Calculated properties

ordered W0.25Mo0.75N (P-6m2), point defect N_i^{0}, 32-atom simulation cell, with respect to the elemental phases by DFT-r2SCAN → defect formation energy 2.88 eV
Ta2O5(010) surface (Cmmm), 13.1 Å slab by WC (remark: doubtful: it includes the strain energy of another functional's geometry) → surface formation energy 0.78 J/m2
GaAl6As7 (Cm) by DFT-PBEsol → calculated largest energy gap near the Fermi level 1.280 eV, calculated highest occupied to lowest unoccupied eigenvalue gap 1.280 eV
ZrTaS2Se2 (Pm), 2D sheet, 2L by r2SCAN+rVV10 (remark: doubtful) → work function 5.22 eV
ordered Ge0.25Si0.75 (P3m1), point defect v_Si^{0} (site 7 of 9), Si-rich case, periodic cell with 36 atoms by DFT-PBEsol (remark: doubtful) → defect formation energy 3.25 eV
ordered GaSe0.25S0.75 (Cm), 2D sheet, 3L by r2SCAN+rVV10 (remark: doubtful) → E_vac − E_CBM 3.90 eV
MoReSe4 (C2/m), 2D sheet, number of layers: 1 by PBE+D3(BJ) → cleavage energy 0.59 J/m2
beta-CdIn2Se4 (I-4), point defect In_Cd^{0}, 35-atom simulation cell, with respect to the elemental phases by SevenNet-0 (machine-learned potential) → defect formation energy -0.06 eV
PtPdSi2 (Pm) by RPBE → density of states within about 0.4 eV of the Fermi energy 0.273 states/eV per atom
PtCuAl3 (P3m1), (11-20) surface, 4.2 Å film by DFT-PBE → mean NN distance 2.523 angstrom, slab thickness d between the centres of the outermost atoms 2.233 angstrom, minimum nearest-neighbour distance 2.506 angstrom
ZrSi2 (Cmcm) by r2SCAN+rVV10 → calculated Eg 0.00 eV; vs experimental value: band gap = 0 eV (metallic, no gap)
BaAg2SnS4(010) surface (I222), 7.1 Å slab by r2SCAN+rVV10 (remark: doubtful: it includes the strain energy of another functional's geometry) → surface formation energy 0.41 J/m2
CoRu(001) surface (Cmcm), 11.7 Å slab by optB86b-vdW → calculated Eg 0.00 eV
wurtzite InN(10-10) surface, 9.3 Å slab by DFT-HSE06 → calculated Eg 0.99 eV; vs experimental value: bulk InN (P63mc): band gap = 0.7 eV (photoluminescence)
YScInN3 (P3m1), point defect Hg_In, 1/4 substitution by PET-OMat-S+D3(BJ) (machine-learned potential) → substitutional energy 3.01 eV
ScInAl2N4(11-20) surface (P3m1), 8.3 Å slab by r2SCAN+D3(BJ) → ionization potential 4.87 eV
monoclinic CoGe(100) surface (C2/m), 5.7 Å slab by DFT-PBEsol → mean NN distance 2.342 angstrom, slab thickness d between the centres of the outermost atoms 4.347 angstrom, minimum nearest-neighbour distance 2.283 angstrom
scheelite SrWO4(001) surface, 8.9 Å slab by DFT-r2SCAN → mean NN distance 1.920 angstrom, slab thickness d between the centres of the outermost atoms 7.822 angstrom, minimum nearest-neighbour distance 1.774 angstrom
Cs2PbCdBrCl5 (Pmmm) by DFT-r2SCAN → average distance from Cl to its 2 nearest neighbors 2.750 angstrom
PtTe, (10-10) film, about 7 Å thick by DFT (LDA) (remark: doubtful) → density of states within about 0.2 eV of the Fermi energy 0.511 states/eV per atom
ordered Hf0.5Ti0.5O2(100) surface (P-421m), 7.1 Å slab by DFT-PBE → surface formation energy 0.93 J/m2
CdZnSiO4 (I212121), point defect v_O^{0} (site 1 of 2), 28-atom simulation cell, with respect to the elemental phases by MACE-MPA-0 (machine-learned potential) → defect formation energy 4.93 eV
Zr2RuFeSe2(11-20) surface (R3m), 4.2 Å slab by DFT-PBE (remark: doubtful) → surface formation energy 1.26 J/m2
hcp Zn by PET-MAD-S 1.6 (machine-learned potential) (remark: doubtful: it relaxed to a cell whose proportions differ from the given one's by over 8%) → mean atomic volume 15.1 Å³/atom; vs experimental value: volume = 15.21 Å³/atom (diffraction)